[r2SCAN] CoVSi [F-43m]: volume = 13 Å³ per atom [observed: CoVSi (Pnma): volume 12.23 Å³/atom (293 K, diffraction)]
[LDA] NaCl-type SnSe: volume = 26 Å³ per atom [observed: volume 27.27 Å³/atom (diffraction)]
[SevenNet-0 (machine-learned potential)] ZrTiCN [P4/mmm]: volume = 12 Å³ per atom
[LDA] ordered Sn0.75Si0.25O2 [Immm]: volume = 11 Å³ per atom
[MACE-MPA-0 (machine-learned potential)] ScAlMg3O6 [Cm]: volume = 12 Å³ per atom
[MACE-MPA-0+D3(BJ) (machine-learned potential)] InSbSe3 [R3m]: volume = 26 Å³ per atom
[LDA] Ni: volume = 10 Å³ per atom [observed: volume 10.94 Å³/atom (diffraction)]
[WC] ordered ZnS0.5Te0.5 [P3m1]: volume = 23 Å³ per atom
[r2SCAN] SnTiSr2O6 [Fm-3m]: volume = 13 Å³ per atom
[SevenNet-l3i5 (machine-learned potential)] Ta2NbSi6 [C222]: volume = 15 Å³ per atom
[PBEsol] Sn5GeN8 [Pm]: volume = 16 Å³ per atom
[PET-MAD-S 1.6 (machine-learned potential)] ordered Rb0.25K0.75Bi2 [P-4m2]: volume = 36 Å³ per atom
[Vashishta (force field)] α-quartz SiO2 [P3221]: volume = 13 Å³ per atom [observed: volume 12.58 Å³/atom (298 K, diffraction)]
[PET-MAD-S 1.6+D3(BJ) (machine-learned potential)] 3R-WS2: volume = 18 Å³ per atom [observed: volume 17.74 Å³/atom (diffraction)]
[PBEsol] Ti2NiCoO6 [R3]: volume = 10 Å³ per atom
[rev-vdW-DF2] GaSBr [Pmmn]: volume = 23 Å³ per atom